Simulation summary

Within PBEsol, Cl_O (site 4 of 5) in Na2H4NiSe2O10 [#2] (substitution level 1/20) is found to have a net spin magnetisation per cell of 5 μ_B and a highest spin magnetic moment among all atomic sites of 1.634 μ_B.

Within r2SCAN+rVV10, the TiCaF6 (100) surface [#12] (d_slab = 12.3 Å) is found to have a VBM depth below vacuum of 9.68 eV.

Pd2BiTe3 [P-3m1] was studied in SOGGA, where its density of states within about 0.4 eV of the Fermi energy equals 0.470 states/eV per atom.

The (100) surface of ScRhPtSn [I-4m2] (6.3 Å film) was studied in LDA (remark: doubtful: it includes the strain energy of another functional's geometry), where its E_surf equals 1.73 J/m^2.

A (100)-oriented film of Fe4YGe2 (thickness ≈ 7 Å, Pb substituted for the outermost Ge) was studied in AM05, where its WF equals 3.95 eV.

AgSbH5F [#107] was studied in r2SCAN, where its volumetric mass density equals 3.871 g cm⁻³, its average nearest-neighbor distance equals 1.857 Å, its unit-cell edge length a equals 5.179 Å, its c-axis length equals 8.112 Å, its average F nearest-neighbor distance equals 2.036 Å and its average H nearest-neighbor distance equals 1.829 Å.

Within PBEsol, the Al3AuY3Si2 (10-10) surface [#189] (d_slab = 17.9 Å) is found to have an E_surf of 1.26 J/m^2.

Co_In in CuAl2-type In2Ag (substitution level 1/16) was studied in r2SCAN+rVV10, where its energy of substitution equals 1.72 eV.

La3RhAg2In3 [P-62m] was studied in PET-OMAD-S (machine-learned potential) (remark: without LO-TO splitting), where its top zone-centre optical mode equals 159 cm⁻¹.

WTaS4 [#160] was studied in r2SCAN+SOC, where its density of states within about 0.4 eV of the Fermi energy equals 0.320 states/eV per atom.

Neutral V_Ge (site 1 of 2) in ordered Ge1.5Si1.5N4 [#143] (28 atoms/cell) was studied in r2SCAN, where its mean outward NN displacement Δr around the defect equals 0.110 Å and its displacement d_max of the most displaced host atom equals 0.238 Å.

In experiments on NaFeF3 (Cmcm), the volume is 11.95 Å³/atom (300 K, diffraction). NaFeF3 [Pnma] was studied in HSE06, where its volume per atom equals 12.4 Å³/atom.